compound	space group	case	functional	remark	result	observed
MgPb3Se2Te2	Cmm2	on the lattice of MgHg3Se2Te2	TPSS	-	density of states within about 0.2 eV of the Fermi energy 0.225 states/eV per atom	-
WPt2Cd	#123	-	HISS	-	calculated bandgap 0.00 eV	-
V2MoTe6	#12	-0.75% strain applied along the [100] axis	HSE06+D3(BJ)	doubtful	density of states within about 0.2 eV of the Fermi energy 0.229 states/eV per atom	-
Nb2O5	#2	at 12 GPa	DD-RSH-CAM	-	calculated minimum direct band gap 4.312 eV	Nb2O5 (orthorhombic, Pbam) at ambient pressure: band gap 3.5 eV
La2Fe2Ag	Cmmm	-	GGA-PBEsol	-	E_f 0.00 eV atom⁻¹	-
Ge2SiC	R-3m	at 1 GPa	r2SCAN+rVV10	-	volume per atom 17.6 Å3/atom	-
6H-SiC	#186	+1.5% shear, axes [1-100] and [11-20]	SCAN	-	hole conductivity effective mass (directional harmonic mean) 0.684 m_0; median energy of optical transitions 8.023 eV	unstrained SiC (6H, P63mc): hole mass 1 m_e (single overall value)
Co3PdPt2	#38	same cell size and shape as Co3PdNi2	HSE	-	magnetization M 1.16 μB per atom	-
Hf6Si2BC	C2/m	-	vdW-DF-cx	-	density of states within about 0.2 eV of the Fermi energy 0.546 states/eV per atom	-
Zr2Ti2Fe2As3	#46	-	GGA-PBEsol	-	E_f -0.80 eV atom⁻¹	-
ErP	Fm-3m	-	PET-OMat-S (machine-learned potential)	not the ground state	volume per atom 22.1 Å3/atom	-
FePt6Hg	#123	-	SevenNet-l3i5 (machine-learned potential)	-	volume per atom 15.7 Å3/atom	-
La2Zn17	#166	-	MS-B86bl	-	density of states within about 0.4 eV of the Fermi energy 0.256 states/eV per atom	-
HgCu8	#139	-	r2SCAN+SOC	-	E_f 0.05 eV atom⁻¹	-
YCr4C4	#87	-	SevenNet-0 (machine-learned potential)	-	volume per atom 10.7 Å3/atom	-
ordered Hg0.5Zn0.5Te	#156	-	PET-OMat-S (machine-learned potential)	-	E_f -0.29 eV atom⁻¹	-
NbCo2NiSi5	#156	+0.5% strain applied along the [1-100] axis	GFN1-xTB (tight binding)	-	E_strained − E_unstrained 0.090 meV/atom; σ (uniaxial, tension positive) 0.517 GPa	-
Kr	Fm-3m	-	HSE06+D3	-	calculated bandgap 8.64 eV	Kr (solid, Fm-3m): band gap 11.61 eV
Ni2In	Fd-3m	-	GGA-PBEsol	-	density of states within about 0.2 eV of the Fermi energy 1.276 states/eV per atom; relative total energy (P63/mmc phase taken as zero) 1.58 meV/atom	-
full-Heusler Co2MnGa	-	-	r2SCAN+SOC	-	magnetization M 1.11 μB per atom	saturation moment per atom 1.012 μB (L21 full Heusler (Cu2MnAl type), magnetometry)
TiPt2S3Se3	#156	-	rev-vdW-DF2	-	E_f -0.69 eV atom⁻¹	-
La2LuAlO6	#87	-	GGA-PBEsol	-	E_f -3.44 eV atom⁻¹	-
TiMoPdSi3	#38	-	MACE-MPA-0 (machine-learned potential)	without LO-TO splitting	highest-frequency Γ mode without LO–TO splitting 307 cm-1	-
BaSrTiRuO6	F-43m	+3% uniaxial strain along [111]	r2SCAN+D3(BJ)	-	density of states within about 0.2 eV of the Fermi energy 0.217 states/eV per atom; spin polarisation in the vicinity of the Fermi level -100 %; largest on-site spin moment 1.250 Bohr magnetons; E_strained − E_unstrained 8.804 meV/atom; σ (uniaxial, tension positive) 7.617 GPa	-
BaGe7P12	#148	-1% (0001) biaxial strain	r²SCAN	-	volume per atom 21.5 Å3/atom	-
ZrMoS2Te2	P-6m2	-	rev-vdW-DF2	-	density of states within about 0.2 eV of the Fermi energy 0.622 states/eV per atom	-
La3IrCuNiAl3	#189	-	SOGGA	-	volume per atom 19.9 Å3/atom	-
Ba4AsS3	#221	+3.6% (111) biaxial strain, out-of-plane dimension fixed	vdW-DF-cx	-	density of states within about 0.2 eV of the Fermi energy 0.575 states/eV per atom	-
CsGeTaS5	#2	+2.4% (001) biaxial strain	HSE	-	calculated minimum direct band gap 2.053 eV	-
Ta2Nb3Hg	#65	-	GGA-PBEsol	-	θD from the mean sound velocity 283.4 K	-
LaYO3	#156	-	GGA-PBEsol	-	unit-cell edge length a 3.779 Å; cell length c 5.912 Å; theoretical density 6.263 g/cc; mean nearest-neighbour distance 2.308 Å	-
MgS	#156	-	evGW0@r2SCAN	-	calculated minimum direct band gap 5.473 eV	-